Simulation summary

Q: What does DFT (PBE) give for vanadium nitride [P63/mmc, hexagonal] (started as NiAs type)?
A: The atomic volume is 9 Å³/atom.
As measured, VN (Fm-3m) has a volume of 8.79 Å³/atom (diffraction).

Task: estimate the PET-OMAD-S (machine-learned potential) result for α-gallium nitride.
Answer: atomic volume 11 Å³/atom
Experiment gives it a volume of 11.52 Å³/atom (diffraction).

Q: What does PBE+D3(BJ) give for NbSSe [P3m1] (+0.8% biaxial strain in the (0001) plane)?
A: The atomic volume is 19 Å³/atom.

Task: estimate the PET-MAD-S 1.6 (machine-learned potential) result for zinc blende copper(I) bromide (+0.8% uniaxial strain along [110]).
Answer: atomic volume 23 Å³/atom
Measurements on unstrained CuBr (F-43m) find a volume of 23.03 Å³/atom (diffraction).

Task: estimate the DFT (PBEsol) result for Al4N3As [P3m1, trigonal].
Answer: atomic volume 13 Å³/atom

Task: estimate the DFT (PBE) result for InAl3Sb4 [Pmm2, orthorhombic].
Answer: atomic volume 32 Å³/atom

Q: What does rev-vdW-DF2 give for Ga2NCl [Pmn21, orthorhombic]?
A: The atomic volume is 18 Å³/atom.

Task: estimate the PET-MAD-S 1.6 (machine-learned potential) result for AgCu2Sn [R3m, rhombohedral].
Answer: atomic volume 16 Å³/atom

Q: What does DFT (PBEsol) give for Pt6HgSn [R-3m, rhombohedral]?
A: The atomic volume is 16 Å³/atom.

Task: estimate the DFT (PBE) result for Ba2AuSbS4 [Pmmm, orthorhombic] (remark: doubtful: it relaxed to a cell whose proportions differ from the given one's by over 8%).
Answer: atomic volume 29 Å³/atom

Task: estimate the PBE+D3(BJ) result for ZnAl2SnO6 [P-3m1, trigonal].
Answer: atomic volume 11 Å³/atom

Task: estimate the PET-OMAD-S (machine-learned potential) result for Li4NCl [R-3m, rhombohedral] (-3% biaxial strain in the (0001) plane).
Answer: atomic volume 12 Å³/atom

Q: What does PBE+U give for TlNiAsO4 [C2/c, monoclinic]?
A: The atomic volume is 16 Å³/atom.

Q: What does MACE-MPA-0 (machine-learned potential) give for sodium aurate [C2/m, monoclinic]?
A: The atomic volume is 14 Å³/atom.

Q: What does SevenNet-l3i5 (machine-learned potential) give for strontium titanate [P4/mbm, tetragonal]?
A: The atomic volume is 12 Å³/atom.
In the lab, SrTiO3 (Pm-3m) shows a volume of 11.91 Å³/atom (diffraction).

Q: What does SevenNet-0 (machine-learned potential) give for Li2O [Fm-3m] (at 6 GPa)?
A: The atomic volume is 8 Å³/atom.
In the lab, Li2O (Fm-3m) at ambient pressure shows a volume of 8.26 Å³/atom (diffraction).

Task: estimate the DFT (r2SCAN) result for CaGa2 [P63/mmc, hexagonal] (at 2 GPa).
Answer: atomic volume 20 Å³/atom

Task: estimate the DFT (PBE) result for corundum-type indium oxide.
Answer: atomic volume 13 Å³/atom
In the lab, it shows a volume of 12.61 Å³/atom (diffraction).

Q: What does DFT (PBEsol) give for YScSi2O7 [C2/m, monoclinic] (C2 order with 67% unlike pairs)?
A: The atomic volume is 12 Å³/atom.

Q: What does DFT (PBEsol) give for Ge3NbO8 [P-4m2, tetragonal]?
A: The atomic volume is 10 Å³/atom.

Task: estimate the rev-vdW-DF2 result for GeBi2S2Te2 [R-3m, rhombohedral].
Answer: atomic volume 27 Å³/atom

Task: estimate the DFT (r2SCAN) result for gamma-ZrH [P42/mmc].
Answer: atomic volume 13 Å³/atom
When ZrH (P42/mmc) is measured, the volume is 13.01 Å³/atom (diffraction).

Task: estimate the GFN1-xTB (tight binding) result for InAl2P3 [Pmm2, orthorhombic] (-3.6% biaxial strain in the (010) plane).
Answer: atomic volume 22 Å³/atom

Task: estimate the MACE-MPA-0 (machine-learned potential) result for Ge5Si3 [P3m1, trigonal].
Answer: atomic volume 22 Å³/atom